First-principles data

formula	space group	system	experiment	method	result
ErNiIn	P-62m	-	-	r2SCAN+rVV10	shear modulus 36 GPa; Young's modulus 96 GPa
monoclinic Ba$_{2}$Mg$_{2}$MnF$_{10}$	C2/m	-	-	r2SCAN+U	volume 13.8 Å³ per atom
tetragonal ordered GeTe$_{0.8}$Se$_{0.2}$	I4/mmm	-	GeTe0.8Se0.2 (alloy, R3m): bulk modulus = 45 GPa (synchrotron powder XRD in a diamond anvil cell)	r2SCAN+rVV10	bulk modulus 54 GPa
hexagonal titanium monosulphide	P$\bar{6}$m2	-	-	LDA	net magnetic moment 0.00 μB per atom
tetragonal barium hydride iodide	P4/nmm	-	density = 4.8 g/cm³ (PbClF type, 298 K)	HSE06	calculated least direct gap 3.65 eV; calculated band gap with spin-orbit coupling 3.53 eV; density 5.02 g/cm³; energy above competing phases -40 meV/atom
rhombohedral ordered Hf$_{0.75}$Zr$_{2.25}$O	R32	-	-	r2SCAN+rVV10	shear modulus 72 GPa; Young's modulus 187 GPa
monoclinic In$_{5}$Bi$_{2}$	C2/m	-	-	r2SCAN	net magnetic moment 0.00 μB per atom
cubic Mg$_{6}$NiO$_{8}$	Fm$\bar{3}$m	N atom occupying an O lattice site (N$_{O}$)	-	r2SCAN, against HSE06's band edges	defect's donor level, below the conduction-band bottom 1.88 eV; defect's acceptor level, above the valence-band top 2.60 eV; defect's deepest level, from the nearer band edge 1.31 eV; peak of the defect's emission 1.85 eV; defect's classical barrier to capture 1.13 eV
orthorhombic Na$_{3}$CuO$_{2}$	Ibam	-	-	r2SCAN	shear modulus 32 GPa; Young's modulus 81 GPa
tetragonal Bi$_{2}$OS$_{2}$	P4/nmm	-	-	a fit to the RPA's screening (on r2SCAN's bands)	inverse range of the screening 1.24 Å⁻¹
(0001) rhombohedral PtTe surface	R$\bar{3}$m	-	-	r2SCAN+D4	surface energy 0.29 J/m²
monoclinic KMgAsO$_{4}$	P2$_{1}$	-	-	r2SCAN	shear modulus 20 GPa; Young's modulus 52 GPa